We ran PBE+D3 on HgSr (space group Pm-3m) and found that its ΔE<sub>f</sub> is -0.5 eV/atom. When Ba2ZrPbO6 (space group Fm-3m) is calculated with DFT (PBEsol), the ΔE<sub>f</sub> is -2.6 eV/atom. We ran DFT (PBEsol) on Be3CuO4 (space group Amm2) (remark: doubtful: it includes the strain energy of another functional's geometry) and found that its ΔE<sub>f</sub> is -2.1 eV/atom. We ran PW91 on Cd3SSeTe (space group P3m1) (remark: doubtful: it includes the strain energy of another functional's geometry) and found that its ΔE<sub>f</sub> is -0.5 eV/atom. When full-Heusler AlFeCo<sub>2</sub> is calculated with revPBE, the ΔE<sub>f</sub> is -0.4 eV/atom. In the lab, AlFeCo2 (alloy, Pm-3m) shows a formation enthalpy of -90 kJ/mol (298 K, high-temperature direct synthesis calorimetry). We ran DFT (PBE) on FeCrGe (space group P63/mmc) (remark: doubtful: it includes the strain energy of another functional's geometry) and found that its ΔE<sub>f</sub> is 0.1 eV/atom. When Nb<sub>2</sub>TiHf<sub>2</sub>N<sub>5</sub> (space group R3m) is calculated with r2SCAN meta-GGA (remark: doubtful: it includes the strain energy of another functional's geometry), the ΔE<sub>f</sub> is -1.6 eV/atom. When inverse perovskite PbCa<sub>3</sub>O is calculated with DFT (PBEsol), the ΔE<sub>f</sub> is -1.6 eV/atom. When delta-molybdenum mononitride (space group P6<sub>3</sub>mc) (P63mc starting geometry) is calculated with PW91 (remark: doubtful: it includes the strain energy of another functional's geometry), the ΔE<sub>f</sub> is -0.5 eV/atom. As measured, MoN (phase not stated) has a formation enthalpy of -17 kcal/mol. We ran SevenNet-0 (machine-learned potential) on NbTi<sub>4</sub>N<sub>5</sub> (space group Immm) and found that its ΔE<sub>f</sub> is -1.6 eV/atom. When BiHgCs<sub>2</sub>F<sub>6</sub> (space group Fm-3m) is calculated with DFT (PBEsol), the ΔE<sub>f</sub> is -2.3 eV/atom. We ran SevenNet-0 (machine-learned potential) on AlGaIn2O6 (space group R3) and found that its ΔE<sub>f</sub> is -2.0 eV/atom.